Calculated properties

Pt4S5Te3 (space group Pm), +4.5% shear strain between [100] and [010] / r²SCAN+D3(BJ) / DOS near EF (about ±0.4 eV) 0.241 states/eV per atom / strain energy Es 8.316 meV/atom / tangential stress 2.816 GPa
Ti₂Co₃Si (space group P-3m1, trigonal) / r2SCAN meta-GGA / DOS near EF (about ±0.2 eV) 0.264 states/eV per atom / spin polarization near the Fermi level 99.67 % / largest local magnetic moment (spin contribution) 1.324 μ_B
perovskite NiKF₃ / r2SCAN meta-GGA / cell volume per atom 12.7 Å3/atom
Al₂Cu₂NiPtTa₂ (space group P-4m2, tetragonal) / BEEF-vdW / cell volume per atom 14.6 Å3/atom
AlIn₃NSb₃ (space group P3m1, trigonal), keeping the In₃AlNAs₃ lattice / DFT (PBEsol) / theoretical band gap 0.00 eV
Al₃Co₂Fe₇ (space group Immm, orthorhombic), Immm-ordered, unlike-pair fraction 67% / r2SCAN meta-GGA / net spin moment 1.69 Bohr magnetons per atom
PbHg₄Se₄Te (space group Imm2, orthorhombic) / HSE06 hybrid DFT / theoretical direct band gap 0.477 eV
CdI2-type NiO₂, initial structure: C2/m / r2SCAN meta-GGA (remark: doubtful: it includes the strain energy of another functional's geometry) / relative energy vs. the P-3m1 polymorph -2.51 meV/atom
MgNi₇ (space group Fm-3m, cubic) / DFT (PBEsol) / formation energy -0.02 eV atom⁻¹
RhCaO₆Br (space group P312, trigonal), (0001) biaxial strain, ε = +2.4% / DFT (PBEsol) / strain energy Es 11.62 meV/atom / average in-plane normal stress (+ tensile, − compressive) 6.159 GPa
Ni₃IrTi₄ (space group R-3m, rhombohedral), (0001) biaxial strain, ε∥ = +1.6%, ε⊥ = 0 / HSE06 hybrid DFT / theoretical band gap 0.00 eV
C₂H₄Sb₄ (space group Cc, monoclinic) / DFT-LDA / theoretical band gap 0.80 eV
KRbC₂O₂ (space group Cmcm, orthorhombic), under uniaxial strain of +3% in the [010] direction, other dimensions fixed / mBJ / CBM effective mass 0.73 m_0
Y4NO3 (space group Pm-3m) / r2SCAN meta-GGA / formation energy -2.81 eV atom⁻¹
NiIrFeNb (space group Pmmm, orthorhombic), (001) biaxial strain, ε = -3% / PET-OMat-S (machine-learned potential) / cell volume per atom 13.1 Å3/atom
SnGa₃Co₄ (space group P4/mmm, tetragonal), uniaxial strain ∥ [100]: +0.75% / r2SCAN meta-GGA / c 12.06 Å / mass per unit volume 9.435 g cm⁻³ / mean nearest-neighbour distance 2.498 Å / d_min(Sn–first shell) 2.693 Å / distance from Sn to its farthest first-shell neighbor 3.184 Å / mean lateral strain ε_lat -0.236 %
HgPt₆Fe (space group P4/mmm, tetragonal), keeping the FePt₆Zn lattice / rSCAN / DOS near EF (about ±0.2 eV) 0.682 states/eV per atom / spin polarization near the Fermi level -0.11 % / largest local magnetic moment (spin contribution) 3.414 μ_B
SnSi₃C₂Ge₂ (space group Cm, monoclinic), pressurized to 1.5 GPa / DFT (PBEsol) / cell volume per atom 15.7 Å3/atom
V₂KS₂O (space group P4/mmm, tetragonal), (001) biaxial strain, ε = -0.8% / HSE06 hybrid DFT / theoretical band gap 0.00 eV
AlAgPtRh (space group F-43m, cubic) / r2SCAN meta-GGA / formation energy -0.25 eV atom⁻¹
TiHgS2 (space group R-3m) / PET-OMAD-S (machine-learned potential) / cell volume per atom 20.0 Å3/atom
SnCa₂Te₃ (space group P-3m1, trigonal) / DFT (PBEsol) / CBM effective mass 0.42 m_0
FeAl (space group Pm-3m) / DFT-LDA / net spin moment 0.29 Bohr magnetons per atom
In₄AuAg (space group Pmma, orthorhombic) / r²SCAN+SOC (remark: doubtful: it includes the strain energy of another functional's geometry) / configurational energy (P-6m2 ordering taken as zero) -5.419 meV/atom
Cd₂SrF₆ (space group C2/m, monoclinic) / r2SCAN meta-GGA (remark: doubtful) / orientationally averaged effective hole mass (harmonic average) 5.131 m_0
TaNbPd6 (space group P21/m), at 8 GPa / r2SCAN meta-GGA / lattice parameter a 4.813 Å / unit-cell edge length b 4.520 Å / c 10.89 Å / mass per unit volume 12.79 g cm⁻³ / mean nearest-neighbour distance 2.719 Å / d_min(Ta–first shell) 2.715 Å
SnO (space group Pmn2₁, orthorhombic), under +4.5% shear between [100] and [001] / B3PW91 / theoretical direct band gap 3.228 eV [experiment: unstrained SnO (P4/nmm): smallest direct gap 2.27 eV]
sanmartinite (WZnO₄), (010) biaxial strain, ε = +2% / PET-MAD-S 1.6+D3(BJ) (machine-learned potential) / cell volume per atom 11.0 Å3/atom [experiment: unstrained WZnO4 (P2/c): volume 11.07 Å³/atom (293 K, diffraction)]
AgCa₄O₅ (space group I4/m, tetragonal) / DFT (PBEsol) / DOS near EF (about ±0.2 eV) 0.492 states/eV per atom
Sn₂SeTe (space group Pmn2₁, orthorhombic), uniaxial strain ∥ [100]: +2.4% / r²SCANh / theoretical direct band gap 1.225 eV
TaScS₄ (space group P2/m, monoclinic), (100) biaxial strain, ε = +0.8% / HSE06+D3 / theoretical direct band gap 0.942 eV / strain energy Es 1.276 meV/atom / average in-plane normal stress (+ tensile, − compressive) 1.281 GPa
Hg₂Zn₃Se₅ (space group R3m, rhombohedral) / DFT (PBEsol) / formation energy -0.45 eV atom⁻¹